DFT results

tetragonal InGa4As5 (I-4) was studied in r2SCAN, where its hole mass (harmonic mean over directions) equals 0.099 m_e, its shear modulus (Hill average) equals 43.13 GPa, its Young's modulus (Hill average) equals 107.2 GPa, its elastic constant C11 equals 118.5 GPa and its elastic constant C12 equals 41.16 GPa.
orthorhombic GaAlPSb (Pmm2) was studied in HSE06 (remark: doubtful: the step to a band edge, which was taken from another method's bands, may not hold here), where its theoretical band gap equals 0.91 eV.
Within EAM (force field), hexagonal close-packed aluminum is found to have a volume of 17.0 Å³/atom. In experiments on Al (Fm-3m), the volume is 16.41 Å³/atom (diffraction).
Within revPBE, covellite copper(II) sulfide (P63/mmc) is found to have a volume of 17.9 Å³/atom. Measurements on CuS (P63/mmc) find a volume of 17.04 Å³/atom (diffraction).
Within LDA, monoclinic BiMnS3 (C2/m) (+1.5% biaxial strain in the (010) plane) is found to have an electron effective mass of 0.52 m_e.
trigonal selenium (+2% biaxial strain in the (11-20) plane) was studied in SevenNet-0+D3(BJ) (machine-learned potential), where its energy relative to the unstrained cell equals 1.816 meV/atom and its mean in-plane stress, positive in tension equals 0.596 GPa.
TiO2 (P3121) was studied in PBE, where its volume equals 20.2 Å³/atom. In the lab, TiO2 (P42/mnm) shows a volume of 10.41 Å³/atom (diffraction).
Within GW (G0W0 from PBE), trigonal HfAsI (P3m1) (+2% biaxial strain in the (0001) plane, other dimensions held) (remark: doubtful: the step to a band edge, which was taken from another method's bands, may not hold here) is found to have a theoretical smallest direct gap of 2.543 eV.
Within LDA, NbP (I41md) (-1% uniaxial strain along [001]) is found to have a volume of 15.4 Å³/atom.
Within PBE, farringtonite Mg3P2O8 is found to have a theoretical band gap of 5.13 eV.
triclinic LaMnFeIr2As12 (P-1) was studied in PBE, where its volume equals 18.1 Å³/atom.
rock-salt SrS (Fm-3m) was studied in PBEsol (remark: without LO-TO splitting), where its highest zone-center phonon equals 185 cm-1. Measurements on SrS (Fm-3m) find a zone-centre TO phonon of 185 cm⁻¹.
Within optB88-vdW, tetragonal NbZrTi2O8 (P-4m2) (remark: doubtful: it includes the strain energy of another functional's geometry) is found to have a formation energy of -3.35 eV/atom.
Within r2SCAN, trigonal Cd3HgS4 (P3m1) is found to have a lattice constant a of 4.177 Å, a lattice constant c of 13.58 Å, a density of 5.390 g/cm³, a mean distance to the nearest neighbour of 2.551 Å, a shortest distance from Hg to its first shell of neighbours of 2.564 Å and a longest distance from Hg to its first shell of neighbours of 2.572 Å.
Within PBE, monoclinic ScIn2AlO6 (Cm) is found to have a density of 5.391 g/cm³, a mean distance to the nearest neighbour of 1.997 Å, a lattice constant a of 11.70 Å, a lattice constant b of 3.189 Å, a lattice constant c of 6.821 Å and a β of the conventional cell of 105.8 °.
tetragonal HfVO4 (P-4m2) (at 3 GPa) was studied in vdW-DF-C09, where its largest spin moment on one atom equals 1.028 μB.